First-principles data

Compound & System & measured & Functional & Calculated smallest direct gap [eV] \\
\hline
bronze-phase TiO$_{2}$ & under biaxial strain of +1.5% in the (001) plane & unstrained TiO2 (anatase, I41/amd): smallest direct gap = 3.98 eV (experiment quoted from earlier work) & DFT (PBE) & 2.973 \\